Calculated properties

At the r²SCAN level, Mg3Pt3Al2 (P63/mcm) shows a density of states within about 0.4 eV of the Fermi energy of 0.345 states/eV per atom.
At the r2SCAN+SOC level, the (100) surface of Pd2SnP (Pnma) (13.8 Å film) shows a density of states within about 0.2 eV of the Fermi energy of 0.386 states/eV per atom.
At the HSE06 level, Zn substituting for Cu in α-InCuSe2 (1 out of 10) shows a calculated largest spacing between adjacent energy levels near the Fermi level of 0.649 eV and a calculated energy gap between occupied and unoccupied states of 0.000 eV. Measurements on undoped InCuSe2 (chalcopyrite, I-42d) find a band gap of 1.02 eV (approximate).
At the r²SCAN level, Si substituting for Al in cubic Al3Fe5 (Im-3m, no. 229) (1 out of 12) (remark: doubtful: the cells may differ in a second way, such as a distortion that only some of them made, so their differences needn't come from the stated change) shows a density of states within about 0.4 eV of the Fermi energy of 0.693 states/eV per atom, a spin polarisation near the Fermi level of -46.10 %, a net spin magnetization integrated over the cell of 47.38 Bohr magnetons and a highest spin magnetic moment among all atomic sites of 2.751 Bohr magnetons.
At the GW (G0W0@r2SCAN) level, triclinic Be4Si4SbNAs6 (P1, no. 1) shows an optical absorption threshold at 10 per micron of 3.003 eV, a reflectance R at λ = 589 nm of 30.40 %, an index of refraction n for 589 nm light of 3.454, an extinction coefficient at 589 nm of 0.117, an index of refraction n for 193 nm light of 2.084 and an extinction coefficient at 193 nm of 2.881.
According to PBEsol, In3P2As (Pmn21) has a polycrystalline shear wave velocity of 2.446 km s⁻¹ and a θ_D^el of 273.4 K.
According to rMS-RPBEl, orthorhombic InTe (Pnnm, no. 58) has a calculated VBM–CBM gap of 0.00 eV. Measurements on InTe (I4/mcm) find a band gap of 0.22 eV (polycrystal, optical absorption).
According to HSE03, orthorhombic ZnSrO2 (Pnma, no. 62) has a calculated lowest direct band-gap energy E_dir of 3.616 eV. Experimentally, ZnSrO2 (Pnma) has a band gap of 3.95 eV (nanostructure, optical absorption edge).
At the r²SCAN level, a slab model of the (110) surface of Cu3Ag (~8 Å slab cut parallel to {100} of the cubic parent structure, with Pt occupying the outermost Ag sites) shows a WF of 4.84 eV.
At the LDA level, As substituting for Te (site 6 of 7) in monoclinic W4STe7 (Pm, no. 6) (1 out of 14) (remark: doubtful) shows a net spin magnetization integrated over the cell of 0.000 Bohr magnetons and a highest spin magnetic moment among all atomic sites of 0.000 Bohr magnetons.
According to HSE06, a neutral vacant In site in orthorhombic InMnHfS3 (Cmcm, no. 63) (36-atom supercell) (remark: not the ground state) has a density of states within about 0.4 eV of the Fermi energy of 0.180 states/eV per atom, a spin polarisation near the Fermi level of -93.11 %, a net spin magnetization integrated over the cell of 25 Bohr magnetons and a highest spin magnetic moment among all atomic sites of 4.131 Bohr magnetons.
At the r²SCAN level, a neutral Sc interstitial in BaScIrO6 (P312) (27-atom cell, from the pure elements) (remark: doubtful) shows a defect formation energy of -9.36 eV.
According to PBEsol, a sheet of Mo2Te2SeS (remark: doubtful) has a VBM depth below vacuum of 5.12 eV.
According to r2SCAN+D3(BJ), a (110)-oriented surface of orthorhombic SnSrO3 (Cmcm, no. 63) (12.2 Å slab) has a VBM depth below vacuum of 5.08 eV. In experiments on SnSrO3 (Pnma), the ionisation energy is 8.024 eV (film, 11 nm, in situ UPS).
According to PBEsol+DMFT, neutral He at an interstitial site in cubic FeK2O6I (Fm-3m, no. 225) (40-atom supercell) (remark: not the ground state) has a largest long-lived d-shell local moment in the paramagnetic state of 4.664 Bohr magnetons and a maximum instantaneous local moment of a d shell of 4.698 Bohr magnetons.
According to PBEsol, a neutral Al antisite on the Ag site (site 3 of 4) in triclinic Al7Ag4 (P1, no. 1) (33-site supercell, μ_Al at the Al-rich limit) has a defect formation energy of 0.08 eV.